Computed values

MACE-MPA-0 (machine-learned potential) predicts that FeRhCu<sub>2</sub> in I-4m2 has a cell volume per atom of 13 A^3/atom.

DFT-r2SCAN predicts that In<sub>3</sub>PAs<sub>2</sub> in Imm2 has a cell volume per atom of 28 A^3/atom.

DFT-r2SCAN gives Nb<sub>4</sub>MnFe<sub>3</sub> in Im-3m a cell volume per atom of 14 A^3/atom.

DFT-PBEsol gives BaSrPbS<sub>4</sub> in P2<sub>1</sub>/m a cell volume per atom of 28 A^3/atom.

DFT-PBEsol gives MnNiSn in P6<sub>3</sub>/mmc a cell volume per atom of 14 A^3/atom.

DFT-HSE06 gives KGaPo<sub>2</sub> in I4/mcm a cell volume per atom of 35 A^3/atom.

DFT-PBEsol gives Ba<sub>4</sub>CoNi<sub>3</sub>Ga<sub>8</sub> in Cm a cell volume per atom of 21 A^3/atom.

DFT-r2SCAN gives PtNi<sub>3</sub>Al<sub>6</sub> in P3m1 a cell volume per atom of 14 A^3/atom.

PBE0 gives stannite Zn<sub>2</sub>CuGaSe<sub>4</sub> in I-42m a cell volume per atom of 23 A^3/atom.

DFT-PBEsol predicts that Sc<sub>2</sub>BiO in P4/nmm has a cell volume per atom of 18 A^3/atom.

DFT-r2SCAN gives Cr<sub>3</sub>MoC<sub>2</sub> in Fmm2 a cell volume per atom of 10 A^3/atom.

r2SCAN+rVV10 gives BaCo2B2 in I4/mmm a cell volume per atom of 15 A^3/atom.

DFT (LDA) gives PdAu<sub>5</sub>InSb in Amm2 a cell volume per atom of 18 A^3/atom.

DFT-PBEsol gives YNbIr<sub>2</sub>Sb<sub>2</sub> in Pmn2<sub>1</sub> a cell volume per atom of 21 A^3/atom.

MACE-MPA-0 (machine-learned potential) predicts that KZrTe<sub>2</sub> in R3m has a cell volume per atom of 32 A^3/atom.

SevenNet-0 (machine-learned potential) gives ScNi<sub>2</sub>Al<sub>2</sub> in P4/nmm a cell volume per atom of 15 A^3/atom.

DFT-PBEsol predicts that SnGe4C2Si in I-4 has a cell volume per atom of 17 A^3/atom.

PET-MAD-S 1.6+D3(BJ) (machine-learned potential) predicts that Sn4GeS4Se6 in Cm has a cell volume per atom of 24 A^3/atom.

DFT-r2SCAN predicts that PtCu4Ni2 in P-1 has a cell volume per atom of 12 A^3/atom.

DFT-r2SCAN predicts that YCu<sub>4</sub>Al<sub>2</sub> in I4/mmm has a cell volume per atom of 15 A^3/atom.

EAM (force field) predicts that MoNi<sub>5</sub> in Cmmm has a cell volume per atom of 11 A^3/atom.

DFT-r2SCAN predicts that NaMgCuF<sub>6</sub> in P312 has a cell volume per atom of 12 A^3/atom.

DFT-r2SCAN predicts that Ru<sub>3</sub>Ir<sub>2</sub>Ni in P3m1 has a cell volume per atom of 13 A^3/atom.

CHGNet 0.3.0 (machine-learned potential) predicts that 3R-AgNiO<sub>2</sub> in R-3m has a cell volume per atom of 12 A^3/atom. Measurements on it find a volume of 11.45 Å³/atom (diffraction).